DFT results

## chalcopyrite-type ZnGeP₂
PBE results
lattice constant a: 5.496 Å
lattice constant c: 10.83 Å
density: 4.059 g/cm³
mean distance to the nearest neighbour: 2.363 Å
mean distance from Ge to its 4 nearest neighbours: 2.357 Å
lab value: a = 5.465, c = 10.771 Å (chalcopyrite, 298 K), density 4.17 g/cm³ (chalcopyrite)

## trigonal Fe-Pd-Co-Ni compound FePd₂Co₃Ni₃ in P31m, #157
LDA results
remark: doubtful: it includes the strain energy of another functional's geometry
formation energy: 0.07 eV/atom

## trigonal Ag-Ga-Sn compound Ag₉GaSn₂ in P3̄m1, #164
r²SCAN results
calculated band gap: 0.00 eV

## rhombohedral AlF₃, Si(Al), substituted fraction x = 1/8
r²SCAN results
substitution energy: 6.81 eV

## orthorhombic Ir-Cu-Al compound IrCu₂Al₃ in Cmmm, #65, (100)-oriented surface, t_film = 4.2 Å
PBEsol results
mean distance to the nearest neighbour: 2.532 Å
distance between the film's outermost nuclei: 2.312 Å
shortest distance between two atoms: 2.494 Å

## 2H-AlP, (101̄0)-oriented surface, t_film = 6.6 Å
HSE06@PBE results
ionization potential: 6.22 eV

## rhombohedral SnSb₂Se₂Te₂ in R3m, #160, In(Sn), substituted fraction x = 1/4
r²SCAN+rVV10 results
substitution energy: -0.13 eV

## B2 PdCu in Pm3̄m, #221, (110)-oriented surface, t_film = 10.7 Å
LDA results
remark: doubtful
density of states within about 0.2 eV of the Fermi level: 0.684 states/eV per atom

## monoclinic Ge₃Si₃N₈ in Pm, #6, In(Ge) (site 2 of 3), substituted fraction x = 1/6
r²SCAN results
remark: doubtful: the moment doesn't fit the electron count, so bands are partly filled on this k-mesh
calculated widest gap near the Fermi level: 3.153 eV
calculated gap between filled and empty levels: 0.000 eV

## hcp Re in P6₃/mmc, #194, (112̄0)-oriented surface, t_film = 6.9 Å
r²SCAN+SOC results
remark: doubtful: it includes the strain energy of another functional's geometry
surface energy: 3.43 J/m2

## rhombohedral lead mercury sulfide (PbHgS₂) in R3m, #160, Au(Hg), substituted fraction x = 1/7
rev-vdW-DF2 results
calculated widest gap near the Fermi level: 0.592 eV
calculated gap between filled and empty levels: 0.000 eV

## rhombohedral SiGe in R3̄m, #166, (112̄0)-oriented surface, 6.0 Å thick hydrogen-passivated film
PBEsol results
remark: doubtful: it includes the strain energy of another functional's geometry
surface energy relative to the bulk and H2 molecules: 0.253 J/m²

## hexagonal tantalum indium sulfide (TaInS₂) in P6̄m2, #187
PBEsol results
remark: doubtful: it includes the strain energy of another functional's geometry
formation energy: -1.01 eV/atom

## orthorhombic Ga₃NAs₂ in Imm2, #44, (100)-oriented surface, t_film = 7.5 Å
PBEsol results
ionization potential: 5.25 eV

## FeNiTlS2 in I-4m2, (100) surface, 5.5 Å film
PBE results
remark: not the ground state
density of states within about 0.2 eV of the Fermi level: 0.514 states/eV per atom
spin polarisation near the Fermi level: -31.12 %
largest spin moment on one atom: 0.480 μB

## G-phase Ti₆Ni₁₆Ge₇, Mn(Ti), substituted fraction x = 1/6
PBEsol results
substitution energy: 1.71 eV

## monoclinic InSe, two-dimensional crystal, 1-layer-thick film
LDA results
electron affinity: 3.88 eV
lab value: InSe (layered, R3m): electron affinity 4.45 eV (few layers)

## monoclinic TaNb₅AsP₅ in Cm, #8, As(Nb)⁰ (site 5 of 5), simulation box of 36 atoms
PBEsol results
calculated gap between filled and empty levels: 0.000 eV

## orthorhombic KIF₄ in Fmmm, #69, Se(I), substituted fraction x = 1/4
r²SCAN results
calculated widest gap near the Fermi level: 1.995 eV
calculated gap between filled and empty levels: 1.437 eV

## rhombohedral magnesium cadmium zinc oxide (MgCdZn₂O₄) in R3m, #160, N(O) (next to 4 Zn), doped with 25% nitrogen, biaxially strained by +0.75% in the ordered crystal's own (0001) plane
RPBE results
remark: doubtful
net spin moment of the cell: 0.347 μB
largest spin moment on one atom: 0.108 μB

## SnGe7Si2 in R3m
PET-OMat-S (machine-learned potential) results
bulk modulus: 58 GPa

## tetragonal cobalt nickel silicide (CoNiSi₄) in P4/mmm, #123, (101)-oriented surface, t_film = 9.2 Å
PBEsol results
mean distance to the nearest neighbour: 2.287 Å
distance between the film's outermost nuclei: 7.619 Å
shortest distance between two atoms: 2.260 Å

## monoclinic Pb₃Se₂Te in C2/m, #12, As(Se) (site 2 of 2), doped with 12.5% arsenic
LDA results
lattice constant a: 18.96 Å
lattice constant b: 4.309 Å
lattice constant c: 8.707 Å
mean distance from the doped site to its 6 nearest neighbours: 2.948 Å
change in volume per atom: -1.002 %

## cubic K₄Br₃Cl in Im3̄m, #229
r²SCAN results
static dielectric constant: 9.1

## trigonal mercury zinc selenide (HgZnSe₂) in P3m1, #156, (112̄0)-oriented surface, t_film = 4.2 Å
PBE+D3(BJ) results
remark: doubtful: it includes the strain energy of another functional's geometry
surface energy: 0.30 J/m2

## theta-CuGa₂, Cu(Ga)⁰, simulation box of 24 atoms
r²SCAN results
mean outward shift of the defect site's first shell of neighbours: -0.057 Å
largest shift of a host atom: 0.142 Å

## orthorhombic HfZrTiSiO₈ in Imm2, #44
PBEsol results
transverse speed of sound in a polycrystal: 4.124 km/s
elastic Debye temperature: 620.8 K

## orthorhombic Ti₄CN in Cmmm, #65, (100)-oriented surface, t_film = 7.1 Å
r²SCAN results
work function: 3.66 eV

## rutile VO2 in P42/mnm, (100) surface, 9.1 Å film
PBEsol results
remark: doubtful
surface energy: 0.68 J/m2

## monoclinic Au-Ag-Cu-Sn compound Au₃AgCu₂Sn₂ in Pm, #6
PBE results
volume: 18.2 Å³/atom

## YAlIn2 in P4/mmm
PBE results
calculated band gap: 0.00 eV

## K2NiF4-type Ba₂SnO₄
SevenNet-l3i5 (machine-learned potential) results
volume: 17.1 Å³/atom
lab value: volume 16.17 Å³/atom (diffraction)